Simulation summary

| Crystal | Symmetry | System | experiment | Functional | Remark | Result |
|---|---|---|---|---|---|---|
| HgTe | P42/mnm | - | HgTe (cubic, F-43m): formation enthalpy = -32.2 kJ/mol, or -0.167 eV/atom (298 K) | HSE06 | doubtful: it includes the strain energy of another functional's geometry | formation energy -0.23 eV per atom |
| Mo3WO12 | P1, No. 1 | (001) biaxial strain, ε = -1.5% | - | PET-OMAD-S (machine-learned potential) | - | energy relative to the unstrained cell 1.334 meV/atom; mean in-plane stress, positive in tension -1.114 GPa |
| LuPO4 | P4/nbm, No. 125 | - | LuPO4 (I41/amd): refractive index = 1.855 (at 589 nm, along c) | HSE06+BSE | doubtful | binding energy of the lowest direct exciton 1.499 eV; energy of the lowest bright exciton 5.425 eV; refractive index at 589 nm with excitons 1.882 |
| ZnPbBiSb | Cc, No. 9 | - | - | PBEsol | - | formation energy 0.14 eV per atom |
| TaV3CN | Imm2, No. 44 | - | - | PBEsol | - | longitudinal speed of sound in a polycrystal 6.577 km/s; transverse speed of sound in a polycrystal 3.536 km/s; elastic Debye temperature 519.6 K |
| LaAg2Al2 | I4/mmm, No. 139 | lattice parameters set to LaAg2Sn2 values | - | PBEsol | - | density of states within about 0.2 eV of the Fermi level 0.844 states/eV per atom; Drude plasma energy (mean over directions) 4.736 eV; Drude plasma energy (in the basal plane) 4.683 eV; Drude plasma energy (along c) 4.842 eV; resistivity times mean free path, ρλ (mean over directions) 11.81 10⁻¹⁶ Ω m²; resistivity times mean free path, ρλ (in the basal plane) 11.76 10⁻¹⁶ Ω m² |
| BaCa2P2 | P-3m1, No. 164 | ε_[11-20] = +3%, uniaxial | - | MS-PBEl | - | energy relative to the unstrained cell 4.563 meV/atom; uniaxial stress, positive in tension 1.516 GPa |
| Pb6Se3TeS2 | C2/m, No. 12 | - | - | PBEsol | - | volume 28.3 Å³ per atom |
| Hf2Pd3Ag | P4mm, No. 99 | - | - | BEEF-vdW | - | formation energy -0.62 eV per atom |
| Cs2GeP2 | Ibam, No. 72 | (100) biaxial strain, ε = -3.6% | - | PBEsol | - | lowest optical phonon at the zone centre (negative if imaginary) 42.60 cm⁻¹ |
| PtNi5 | P-6m2, No. 187 | (0001) biaxial strain, ε = +1.5% | - | HSEsol | doubtful | volume 12.2 Å³ per atom |
| BaCuZn3 | I4mm | - | - | r2SCAN-L | - | formation energy -0.16 eV per atom |
| LiAgB2S4 | I-4, No. 82 | - | - | PBEsol | - | static dielectric constant 8.9 |
| Sc2CuAl | P4/mmm, No. 123 | - | - | AM05 | - | density of states within about 0.2 eV of the Fermi level 0.691 states/eV per atom; mean Fermi velocity 3.117 10⁵ m/s |
| La2GaSbTe6 | Cm, No. 8 | - | - | rVV10 | - | lowest optical phonon at the zone centre (negative if imaginary) 15.61 cm⁻¹ |
| Sc3Zn2In | P4/mmm, No. 123 | - | - | PBEsol | - | formation energy -0.43 eV per atom |
| VMoO2 | R-3m, No. 166 | - | - | r2SCAN | - | density of states within about 0.2 eV of the Fermi level 0.705 states/eV per atom; mean Fermi velocity 3.420 10⁵ m/s |
| YMoPb | P4/nmm, No. 129 | - | - | LDA (VWN) | - | density of states within about 0.2 eV of the Fermi level 1.085 states/eV per atom |
| PdNiGe | P4/nmm | - | - | rev-vdW-DF2 | - | density of states within about 0.2 eV of the Fermi level 0.180 states/eV per atom |
| BaMg4Sn2Si | P4/mmm, No. 123 | - | - | r2SCAN | - | lowest optical phonon at the zone centre (negative if imaginary) 57.32 cm⁻¹ |
| ScAg2Ga | P4/mmm | - | - | optB88-vdW | - | formation energy -0.22 eV per atom |
| N3Cl | Cmc21, No. 36 | at a pressure of 2 GPa | - | HSE06+D3 | without LO-TO splitting | highest zone-center phonon frequency 2353 cm⁻¹ |
| CrO2 | Fm-3m | on the lattice of WO2 | unstrained CrO2 (P42/mnm): highest zone-centre phonon = 682 cm⁻¹ (polarized Raman spectroscopy) | PBEsol | without LO-TO splitting | highest zone-center phonon frequency 480 cm⁻¹ |
| TiRh2Pd | P4/mmm, No. 123 | - | - | r2SCAN | - | resistivity times mean free path, ρλ (in the basal plane) 7.958 10⁻¹⁶ Ω m²; resistivity times mean free path, ρλ (along c) 9.217 10⁻¹⁶ Ω m² |